Simulation summary

At the r²SCAN level, intermetallic Ni2PtGa in #63 shows a bulk modulus B0 of 205 GPa.

At the r2SCAN+rVV10 level, La3CTe in #221 shows a volume per atom of 27 Å3/atom.

According to r2SCAN+rVV10, SrCaHf2O6 (strontium calcium hafnium oxide) in #146 has a ΔE vs. competing phases of 23 meV atom⁻¹.

According to r²SCAN, CoTe3 (cobalt telluride) in #204 has a bulk modulus B0 of 55 GPa.

According to r2SCAN+U, Ni3V2O8 (nickel vanadium oxide) in #53 (remark: the magnetic order is undecided) has a total magnetic moment per atom of 0.2 μB per atom.

According to r²SCAN, the (010) surface of AlIrO4 (aluminum iridium oxide) in #65 has a γ_surf of 0.9 J/m2.

At the r2SCAN+rVV10 level, the (10-1) AlBeZnHgCuTe5 surface in #5 shows a γ_surf of 0.5 J/m2.

At the r²SCAN level, TaMo2C3 (tantalum molybdenum carbide) in #189 shows a bulk modulus B0 of 342 GPa.

According to B3LYP, GaPt7O15F in #146 has a density of 11.56 g/cm3 and a ΔE vs. competing phases of 173 meV atom⁻¹.

According to r2SCAN+rVV10, TlMo3Te3 (thallium molybdenum telluride) in #176 has a volume per atom of 26 Å3/atom. In the lab, it shows a volume of 25.20 Å³/atom (diffraction).

According to r2SCAN+D4, Sb4Te in C2/m has a density of 6.38 g/cm3, a ΔE vs. competing phases of 38 meV atom⁻¹ and an electronic DOS g(EF) of 0.13 per eV per atom.

According to r²SCAN, TlY3O6 (thallium yttrium oxide) in #148 has a density of 6.28 g/cm3, a ΔE vs. competing phases of 31 meV atom⁻¹ and an E_coh of 6.20 eV atom⁻¹.

According to r²SCAN, AgPtO3 (silver platinum oxide) in #148 has a density of 9.22 g/cm3, a ΔE vs. competing phases of 64 meV atom⁻¹, an E_coh of 3.79 eV atom⁻¹ and an electronic DOS g(EF) of 0.51 per eV per atom.

According to r²SCAN, Au2Ti9C6Cl4 in #162 has a formation energy of -1.1 eV atom⁻¹.

According to r²SCAN, a C interstitial defect in Ho6Ni16Si7 (holmium nickel silicide) in #225 (remark: 4f moments left out) has a binding energy of a single interstitial C atom of 0.18 eV, a change in cell volume induced by one extra carbon atom of 2.4 Å³ and a C-induced change in net cell magnetic moment (one atom added) of 0.00 μB.

At the r²SCAN level, CsNi2Si2 (cesium nickel silicide) in #139 shows a bulk modulus B0 of 35 GPa.